Q: What does PBEsol+DMFT at 600 K with a fixed double counting, paramagnetic give for HfTaFe4 in P-3m1?
A: The band gap of the paramagnetic state from DMFT is 0.0 eV, the DMFT mass enhancement is 1.95, the linear specific-heat coefficient γ (DMFT, per f.u.) is 52.3 mJ/(mol K²), the largest equal-time local moment ⟨m_z²⟩^(1/2) from dynamical mean-field theory (DMFT) is 1.99 μ_B and the maximum single-axis long-lived local moment of the paramagnetic phase from DMFT is 0.81 μ_B.

Task: estimate the r²SCAN result for the (31-2) facet of Ni<sub>4</sub>AlGe<sub>3</sub> in Cm, #8 (without spin polarization).
Answer: surface energy γ 1.56 J/m²

Q: What does AMSET in r2SCAN with spin-orbit coupling give for CsLi<sub>2</sub>Sb in Pmmn, #59 (temperature: 300, carriers: electrons, doping: 19)?
A: The AMSET-calculated electron mobility μ<sub>e</sub> at 300 K is 43 cm²/(V s), the n-type Seebeck coefficient S (10¹⁹ cm⁻³, 300 K, AMSET) is -163 μV/K and the (S²σ)_max (n-type, T = 300 K, AMSET) is 4.7 μW/(cm K²).

Q: What does r2SCAN+U give for Fe10O11 in P-1?
A: The energy gain ΔE of the lowest spin order identified, collinear or noncollinear, vs. the candidate's own order is 0.0 meV per magnetic atom, the energy gain of noncollinear order at fixed geometry is 0.0 meV per magnetic atom, the noncollinear (NCL) energy gain ΔE vs. the lowest collinear (CL) state is 0.0 meV per magnetic atom, the energy lowering from the most stable planar or collinear to a non-coplanar spin structure is 0.0 meV per magnetic atom, the ΔE = E(FM) − E(lowest order, noncollinear included) is 54 meV per magnetic atom and the magnetisation μ₀M with spins free to rotate is 0.00 T.

Task: estimate the r²SCAN result for Pr<sub>2</sub>Pd<sub>3</sub>P<sub>4</sub> in C222, #21.
Answer: B<sub>0</sub> 120 GPa

Task: estimate the r²SCAN result for FeZn<sub>6</sub> in Fm-3m, #225.
Answer: shear modulus 43 GPa and elastic modulus 112 GPa

Experimentally, CuCrS2 (R3m) has a Curie-Weiss temperature of -118.5 K (for Cr, from the magnetic susceptibility, on a powder).
Q: What does r2SCAN fit to orders give for copper chromium disulfide in R3m, #160 (transition: Néel)?
A: The mean-field Néel temperature T_N from energy mapping is 109 K, the paramagnetic Curie temperature θ<sub>p</sub> by total-energy mapping of magnetic orders is 85 K, the magnon bandwidth W from a fit to the energies of magnetic configurations is 32 meV and the spin-wave velocity (total-energy mapping) is 1.9 km s⁻¹.

Q: What does r²SCAN give for the (201) facet of ScNiSn in Pnma, #62 (without spin polarization)?
A: The surface energy γ is 1.35 J/m².

Task: estimate the r²SCAN result for LaZnSn in P6<sub>3</sub>/mmc, #194.
Answer: density 6.80 g/cm3, energy relative to competing phases -90 meV/atom, cohesive energy 3.66 eV/atom and density of states at the Fermi level 0.15 per eV per atom

Q: What does r²SCAN give for VCoSb in F-43m, #216?
A: The E<sub>f</sub> is -0.18 eV/atom.

Task: estimate the r²SCAN result for the (31-2) facet of Sc<sub>4</sub>TiN<sub>5</sub> in C2/m, #12.
Answer: surface energy γ 1.37 J/m²

Task: estimate the r²SCAN result for Hf<sub>2</sub>CN in R-3m, #166.
Answer: net magnetization 0.00 μB/atom